BaSrTi2O6 (P4/mmm), -1.5% biaxial strain in the (110) plane, other dimensions held
functional: GLLB-SC
orientationally averaged effective hole mass (harmonic average): 1.356 m_e

Ga4Se3S (P3m1), +5.4% shear strain between [11-20] and [0001]
functional: PBE+D3(BJ)
orientationally averaged effective hole mass (harmonic average): 0.251 m_e
E_strain: 2.110 meV atom⁻¹
σ_shear: 0.455 GPa

Cs2SiSe3 (C2/m), +1.8% shear strain between [001] and [010]
functional: PBE+D3(BJ)
orientationally averaged effective hole mass (harmonic average): 1.464 m_e

CaPbZrHfO6 (I-4)
functional: PBEsol
orientationally averaged effective hole mass (harmonic average): 1.220 m_e

SiGe3O8 (C2/m)
functional: optB86b-vdW+U
orientationally averaged effective hole mass (harmonic average): 1.323 m_e

SnGeTi4O12 (C2)
functional: LAK
remark: doubtful
orientationally averaged effective hole mass (harmonic average): 3.106 m_e

GeC5 (P3m1), +1.2% biaxial strain in the (0001) plane
functional: LDA
orientationally averaged effective hole mass (harmonic average): 0.459 m_e
E_strain: 5.007 meV atom⁻¹
mean in-plane stress (negative in compression): 8.827 GPa

Na4AuCuP2 (C2/m)
functional: PBE+D3(BJ)
orientationally averaged effective hole mass (harmonic average): 0.423 m_e

Ba4GaTaO8 (C2/m), +1.2% uniaxial strain along [100]
functional: PBE
remark: doubtful
orientationally averaged effective hole mass (harmonic average): 3.640 m_e

WSSe (R3m)
functional: PBE+D3(BJ)
orientationally averaged effective hole mass (harmonic average): 0.704 m_e

Ge2ZrTiO6 (P4mm)
functional: PBE
orientationally averaged effective hole mass (harmonic average): 0.719 m_e
E − E(Pmm2): -7.16 meV atom⁻¹

Al2AsSb (P3m1)
functional: PBEsol
remark: doubtful: the gap is so narrow that the bands may be inverted
orientationally averaged effective hole mass (harmonic average): 0.222 m_e

InSc3O6 (R-3)
functional: PBE
remark: doubtful
orientationally averaged effective hole mass (harmonic average): 1.732 m_e

KPb2O6I (Fm-3m)
functional: optB88-vdW
remark: doubtful
orientationally averaged effective hole mass (harmonic average): 2.588 m_e

BaZrO3 (I4/mcm), -0.5% uniaxial strain along [001]
functional: PBEsol
remark: doubtful
orientationally averaged effective hole mass (harmonic average): 1.329 m_e

rhombohedral bismuth iron oxide, +1.2% biaxial strain in the (0001) plane
functional: PBEsol
orientationally averaged effective hole mass (harmonic average): 3.162 m_e
max. atomic spin moment ms: 3.473 μB
E_strain: 3.322 meV atom⁻¹
mean in-plane stress (negative in compression): 3.644 GPa
measured: unstrained BiFeO3 (R3c): ordered moment 3.8 μB (for Fe, approximate)

MgZn3O4 (Pmm2), +1.5% biaxial strain in the (001) plane, other dimensions held
functional: SCAN
remark: doubtful
orientationally averaged effective hole mass (harmonic average): 0.691 m_e

K3NaCr2O8 (P-3m1), +3% uniaxial strain along [0001], other dimensions held
functional: PBEsol
remark: doubtful
orientationally averaged effective hole mass (harmonic average): 3.987 m_e

Pb2HfTiO6 (I4mm)
functional: PBEsol+U
orientationally averaged effective hole mass (harmonic average): 0.497 m_e

ditantalum pentoxide (Pmmn), -3% uniaxial strain along [001]
functional: PBEsol
orientationally averaged effective hole mass (harmonic average): 1.872 m_e
E_strain: 28.11 meV atom⁻¹
σ (uniaxial, tension positive): -20.39 GPa

CaMg2Bi2 (P-3m1)
functional: LDA (VWN)
orientationally averaged effective hole mass (harmonic average): 0.089 m_e
measured: hole mass 0.46 m_e (single crystal, density-of-states mass from room-temperature Seebeck and Hall data)

SnO (Pmn21), -3% biaxial strain in the (010) plane
functional: LDA
orientationally averaged effective hole mass (harmonic average): 0.819 m_e
E_strain: 9.402 meV atom⁻¹
mean in-plane stress (negative in compression): -3.057 GPa

magnesium monosulfide (P63mc), -0.75% biaxial strain in the (11-20) plane
functional: LDA
orientationally averaged effective hole mass (harmonic average): 0.673 m_e
E_strain: 0.753 meV atom⁻¹
mean in-plane stress (negative in compression): -0.584 GPa

Ga6Al2P7As (P3m1), +2.25% biaxial strain in the (0001) plane
functional: WC
orientationally averaged effective hole mass (harmonic average): 0.296 m_e